DFT results

PET-OMat-S (machine-learned potential) run on CdSe in R3m finished: atomic volume = 30 Å^3/atom; vs experiment: CdSe (P63mc): volume 28.05 Å³/atom (diffraction)
PBEsol run on IrSb in P63/mmc, +3.6% uniaxial strain along [1-100] finished: DOS within ~0.2 eV of E_F = 0.496 states/eV per atom, mean carrier speed at the Fermi energy = 7.210 10⁵ m/s, strain energy per atom = 9.351 meV per atom, axial stress under uniaxial loading (tensile positive) = 4.559 GPa
PET-OMat-S (machine-learned potential) run on TaNi₂Ga in P4/mmm finished: ΔE_f = -0.3 eV per atom
TPSS run on CdMgSTe in Pmm2 finished: atomic volume = 29 Å^3/atom
r²SCAN run on SrLaAg₂Ga₂ in P3̄m1 finished: c-axis resistivity–mean free path product = 15.13 10⁻¹⁶ Ω m²
PBEsol run on TaRuCoAl in P4mm finished: atomic volume = 14 Å^3/atom
PBEsol run on In₂SnI₄ in C2/m, at 2 GPa finished: density = 6.010 g cm⁻³, mean nearest-neighbor separation = 3.112 Å, shortest I–neighbor distance in the first coordination shell = 3.071 Å, longest I bond length in the first coordination shell = 3.685 Å, ΔV/V_0 = -21.06 %
PBEsol run on double perovskite Ba₂MgTeO₆ finished: ΔE_f = -2.4 eV per atom